Simulation summary

| Compound | Space group | Method | Calculated smallest direct gap [eV] | measured |
|---|---|---|---|---|
| NaBiS2 (sodium bismuth sulfide) | R-3m | HSE06@PBE | 2.254 | NaBiS2 (alloy, Fm-3m): band gap 1.4 eV (nanostructure, optical absorption) |